LiCsTeBr6 (space group P312) by PET-OMAD-S (machine-learned potential) => incompressibility 11 GPa
Pt3Ir (space group I4/mmm) by SOGGA => E_f 0.07 eV per atom
CrTi2 (space group Cmcm), 4 GPa by HSE06 (remark: without LO-TO splitting) => top zone-centre optical mode 330 1/cm
AlHg2NaS4 (space group I-42m) by PBEsol (remark: doubtful) => mean high-frequency relative permittivity 6.710, static refractive index n(0) averaged over directions 2.591
As2OSeS (space group P1), -2.4% isotropic strain within the (010) plane by rVV10 => lowest zone-center optical phonon frequency (negative if imaginary) 47.91 1/cm
ZnBeSi2Sb4 (space group I-4) by r2SCAN (remark: doubtful) => static relative permittivity 13.7
ZnAlRu3Ta (space group I4/mmm) by MACE-MPA-0 (machine-learned potential) => E_f -0.43 eV per atom
rock-salt MgTe by r2SCAN => volume per atom 26.3 Å3/atom; vs lab value: MgTe (P63mc): volume = 32.42 Å³/atom (diffraction)
Pb5SrTe6 (space group C2/m), in the SrSn5Te6 lattice by PBEsol => lowest zone-center optical phonon frequency (negative if imaginary) 33.66 1/cm
MgGaAlSeS2Te (space group P1) by PBEsol => calculated band gap 2.06 eV
InSbS3 (space group C2/m), +1% isotropic strain within the (100) plane by LDA => volume per atom 23.5 Å3/atom
Cs2SrOsO6 (space group Fm-3m) by DD-r2SCANH => calculated band gap 3.01 eV
Ni2SrBaSi2 (space group P4mm) by HSE06 => elastic stiffness coefficient c33 31.94 GPa, elastic stiffness coefficient c44 11.71 GPa, VRH Poisson's ratio 0.260, aggregate compressional wave velocity VP 3.444 km s⁻¹, polycrystalline transverse sound velocity 1.962 km s⁻¹, ΘD (elastic) 221.8 K
SnIrSc2 (space group P4/mmm) by PBEsol => density 8.682 g/cc, average nearest-neighbor distance ⟨dNN⟩ 2.851 Å, a-axis lattice constant 3.113 Å, c 7.911 Å, ⟨d⟩ from the Ir site to its 8 NNs 2.763 Å
Fe5Ge (space group C2/m) by r2SCAN => DOS within ~0.4 eV of EF 0.546 states/eV per atom, spin polarisation of the electronic states near the Fermi level -36.53 %, maximum atom-resolved spin moment 2.805 μ_B
Zn4SSe2Te (space group P-4m2) by r2SCAN+D4 => volume per atom 23.0 Å3/atom
Sc2HfPt2 (space group P-3m1) by SCAN => DOS within ~0.2 eV of EF 0.479 states/eV per atom
Si3C (space group P63mc) by PBEsol => bulk resistivity at room temperature 37.0 micro-ohm cm
ordered Cd0.4Zn0.6Te (space group I-4m2) by HSE06 => calculated direct band gap 1.851 eV; vs lab value: Cd0.4Zn0.6Te (alloy, zincblende, F-43m): optical gap = 1.7 eV (film, direct, thermally evaporated, annealed at 400 C in Ar, UV-VIS-NIR spectroscopy)
CuV2C (space group R3m) by PET-OMAD-S (machine-learned potential) => volume per atom 11.1 Å3/atom
Cd2AlPN4 (space group Pmn21) by r2SCAN => static relative permittivity 10.7
Zn3CdMg2Te6 (space group P3m1) by PBEsol => E_f -0.52 eV per atom
Li2KCsSe2 (space group P4mm) by HSE06 (remark: doubtful: it includes the strain energy of another functional's geometry) => E_f -1.31 eV per atom
Al4Cu2MoNb (space group P-4m2) by HSE06 => DOS within ~0.2 eV of EF 0.407 states/eV per atom
TiMoN (space group Imma) by r2SCAN => bulk resistivity at room temperature 49.3 micro-ohm cm
AlGa2As3 (space group P3m1), +3.6% isotropic strain within the (0001) plane by DD-PBE0 => calculated band gap 0.59 eV
BVO4 (space group I41/amd) by PBEsol => electron effective mass m* 3.47 m_e
Al3Ir5 (space group Cmmm), in the Pt5Al3 lattice by HSE06 => DOS within ~0.2 eV of EF 0.578 states/eV per atom
CoMn2Ge (space group F-43m), uniaxial strain ε = +1.5% along [001] by HSE06 => volume per atom 13.4 Å3/atom
ordered Mg0.75Cd0.25O (space group Pmmm), +1.5% axial strain along [100] at fixed cross-section by DD-RSH-CAM => calculated direct band gap 5.904 eV
PbRuTeO6 (space group P312), at 10 GPa by LDA => maximum atom-resolved spin moment 0.991 μ_B
Rb2S (space group P42/mnm) by HSE06 => calculated band gap 2.09 eV